Simulation summary

Within r2SCAN meta-GGA, GaAl2As3 (Imm2) (at 3 GPa) is found to have an atomic volume of 22.0 Å³/atom.

Within HISS, AlGa4N3Sb2 (R3m) is found to have an atomic volume of 16.5 Å³/atom.

BeMn3Se4 (Cm) was studied in HSEsol, where its atomic volume equals 22.7 Å³/atom.

Within r²SCAN+D3(BJ), SnHf2Se4Te2 (C2/m) is found to have an atomic volume of 28.1 Å³/atom.

Within HSE06 hybrid DFT, In2AlP2As (Cm) is found to have an atomic volume of 24.7 Å³/atom.

CuV5 (Cmmm) was studied in HISS, where its atomic volume equals 12.8 Å³/atom.

W4Nb (I4/m) was studied in HSE06 hybrid DFT, where its atomic volume equals 16.1 Å³/atom.

In5Ga2P7 (Imm2) was studied in r2SCAN meta-GGA, where its atomic volume equals 24.1 Å³/atom.

Mg4Bi2O (I4/mmm) was studied in DFT-LDA, where its atomic volume equals 19.5 Å³/atom.

Within rSCAN, Ir2Ti2Ca (I4/mmm) is found to have an atomic volume of 19.4 Å³/atom.

ordered Ge0.5Sn0.5O2 (P21/c) was studied in r2SCAN meta-GGA, where its atomic volume equals 10.6 Å³/atom.

Within r²SCAN+rVV10, CoGaGe (F-43m) is found to have an atomic volume of 14.4 Å³/atom.

Within DFT-LDA, Al6In2AgZn (Amm2) is found to have an atomic volume of 18.6 Å³/atom.

Within rev-vdW-DF2, BaAl2GaSi (I4mm) is found to have an atomic volume of 22.1 Å³/atom.

Ru3Nb2Ti (P4/mmm) was studied in LAK, where its atomic volume equals 16.1 Å³/atom.

Within PET-OMat-S (machine-learned potential), AlZnCa4 (P4/mmm) is found to have an atomic volume of 30.7 Å³/atom.

In the lab, SiO2 (P3221) shows a volume of 12.55 Å³/atom (diffraction). Within mBEEF, seifertite (SiO2) (Pbcn) is found to have an atomic volume of 7.6 Å³/atom.

BeZn2CdSe4 (P-42m) was studied in r²SCAN+D4, where its atomic volume equals 22.4 Å³/atom.

Within OFR2, Ag2RhTi (I4/mmm) (at 1.5 gigapascals) is found to have an atomic volume of 15.2 Å³/atom.

Within DFT (PBEsol), In6NP4As (R3) is found to have an atomic volume of 23.7 Å³/atom.

Measurements on WS2 (R3m) find a volume of 17.74 Å³/atom (diffraction). Within rVV10, rhombohedral tungsten disulfide is found to have an atomic volume of 18.6 Å³/atom.

BaCuZnAl (R3m) was studied in r²SCAN+SOC, where its atomic volume equals 24.0 Å³/atom.

Ni4CoMn (Pmm2) (at 20 gigapascals) was studied in DFT-LDA (remark: doubtful), where its atomic volume equals 9.4 Å³/atom.

Within HISS, SrMn2P2 (P-3m1) (remark: doubtful: it relaxed to a cell whose proportions differ from the given one's by over 8%) is found to have an atomic volume of 22.7 Å³/atom.

TiLi2N2 (P-3m1) (uniaxial strain ε = -1.2% along [1-100]) was studied in rev-vdW-DF2, where its atomic volume equals 8.8 Å³/atom.

Within BLYP+D3, fluorine (R-3m) (at 1.5 gigapascals) is found to have an atomic volume of 13.1 Å³/atom.

CdCsSb (P4/nmm) was studied in HSE06 hybrid DFT, where its atomic volume equals 37.3 Å³/atom.

Within AM05, Au2HfYGe2 (P-3m1) is found to have an atomic volume of 19.1 Å³/atom.

Within DFT-LDA, Sc6As2PSe3 (C2/m) is found to have an atomic volume of 18.9 Å³/atom.

cesium orthovanadate (Imm2) was studied in DFT (PBEsol), where its atomic volume equals 23.3 Å³/atom.

WNi3 (Pm-3m) was studied in rev-vdW-DF2, where its atomic volume equals 11.9 Å³/atom.

BiNbO5 (P4/n) was studied in r²SCAN+rVV10, where its atomic volume equals 13.4 Å³/atom.